rock-salt ScN (Fm-3m) (+3% biaxial strain in the (110) plane, other dimensions held) was studied in HSE06, where its calculated Eg (direct) equals 1.917 eV, its energy relative to the unstrained structure equals 32.78 meV atom⁻¹ and its ⟨σ∥⟩ (tension positive) equals 14.52 GPa. Measurements on unstrained ScN (rock-salt, Fm-3m) find a smallest direct gap of 2.1 eV.

Within HSE06, ordered Ge0.125Si0.875 (P-43m) is found to have a calculated Eg (direct) of 0.992 eV.

Within r2SCAN+D3(BJ)-ATM, BeZn2S3 (Imm2) (at 9 GPa) is found to have a calculated Eg (direct) of 3.528 eV.

ZnAlNO (Pmc21) was studied in PBEsol, where its calculated Eg (direct) equals 2.318 eV.

Within DSH, MgAl2O4 spinel (-3% (110) biaxial strain) is found to have a calculated Eg (direct) of 9.237 eV.

Within r²SCAN, Mg4SSeTe2 (Amm2) is found to have a calculated Eg (direct) of 2.375 eV.

Within r2SCAN0, In2Ga2S3Se (R3m) (+2% biaxial strain in the (0001) plane, other dimensions held) is found to have a calculated Eg (direct) of 2.238 eV.

Ca2LaTaO6 (C2/m) was studied in HSE06, where its calculated Eg (direct) equals 5.127 eV.

KAsTe2 (R3m) was studied in HSE06, where its calculated Eg (direct) equals 1.590 eV.

beta-SrCN2 was studied in TASK, where its calculated Eg (direct) equals 5.968 eV.

Rb3ClBr2 (P-3m1) (using the Cs3ClBr2 cell parameters) was studied in DD-r2SCANH, where its calculated Eg (direct) equals 7.316 eV.

Within HSE06, GaBNP (P3m1) ((10-10)-plane biaxial strain: -4.5%, cell clamped out of plane) is found to have a calculated Eg (direct) of 1.568 eV.

Mg2ZnN2 (I4/mmm) (-3.6% (100) biaxial strain) was studied in HSE06, where its calculated Eg (direct) equals 1.083 eV.

Sc2Hf2O7 (C2/m) was studied in HSE06, where its calculated Eg (direct) equals 6.201 eV.

ordered Mg0.5Zn0.5O (R3m) (+1.2% (10-10) biaxial strain) was studied in HSE06, where its calculated Eg (direct) equals 3.170 eV. When Mg0.5Zn0.5O (alloy, P63mc) is measured, the band gap is 4.5 eV (film).

Within LDA, TeO2 (C2) (+3% (100) biaxial strain) is found to have a calculated Eg (direct) of 2.973 eV. As measured, unstrained TeO2 (alpha-TeO2 (paratellurite), P41212) has a smallest direct gap of 3.79 eV (powder, diffuse reflectance spectroscopy).

Zn4SSe2Te (P-4m2) was studied in r²SCAN, where its calculated Eg (direct) equals 1.645 eV.

CsPdBr3 (C2/m) (+1.5% biaxial strain in the (100) plane) was studied in M06-SX, where its calculated Eg (direct) equals 3.155 eV.

CsRbThSnS4 (P2/m) was studied in r2SCAN+SOC, where its calculated Eg (direct) equals 1.934 eV.

YInSe2 (R3m) was studied in HSE06, where its calculated Eg (direct) equals 2.336 eV.

MoSnS4 (I-4) (using the HfSnS4 cell parameters) was studied in HSE06, where its calculated Eg (direct) equals 0.398 eV.

CsYZnSe3 (Cmcm) was studied in LDA, where its calculated Eg (direct) equals 1.956 eV. Measurements on CsYZnSe3 (Cmcm) find an optical gap of 2.29 eV (orthorhombic, (001) face).

FrK3Br4 (Cmmm) (using the FrRb3Br4 cell parameters) was studied in PBEsol+D4+SOC, where its calculated Eg (direct) equals 3.739 eV.

ordered Mg0.25Zn0.75S (C2/m) (using the MgCd3S4 cell parameters) was studied in TM, where its calculated Eg (direct) equals 1.568 eV. Measurements on Mg0.25Zn0.75S (alloy, P63mc) find a band gap of 3.95 eV (film, 300 K, optical transmission).

Within r2SCAN+D3(BJ)-ATM, CaS3 (Aea2) (-0.75% biaxial strain in the (001) plane) is found to have a calculated Eg (direct) of 1.136 eV.

Within vdW-DF-C09, hexagonal CdS is found to have a calculated Eg (direct) of 1.228 eV. In the lab, CdS (P63mc) shows a band gap of 2.42 eV.

ordered Hf0.75Zr0.25O2 (P2/m) was studied in r²SCAN, where its calculated Eg (direct) equals 4.279 eV.

Within GAM, CaTeO4 (P2/c) (using the CaWO4 cell parameters) is found to have a calculated Eg (direct) of 2.249 eV.

Within HSEsol, ZrSi (F-43m) is found to have a calculated Eg (direct) of 0.404 eV.

Within HSE06, ScWN3 (Ama2) (using the YWN3 cell parameters) is found to have a calculated Eg (direct) of 1.996 eV.

Within rVV10, TlGaSSe (C2/m) (-1.5% uniaxial strain parallel to [100]) (remark: doubtful: the gap is so narrow that the bands may be crossed or inverted) is found to have a calculated Eg (direct) of 0.481 eV.

Ruddlesden-Popper Sr2TiO4 (I4/mmm) ((110)-plane biaxial strain: +1.5%, cell clamped out of plane) was studied in SCAN+rVV10, where its calculated Eg (direct) equals 2.599 eV.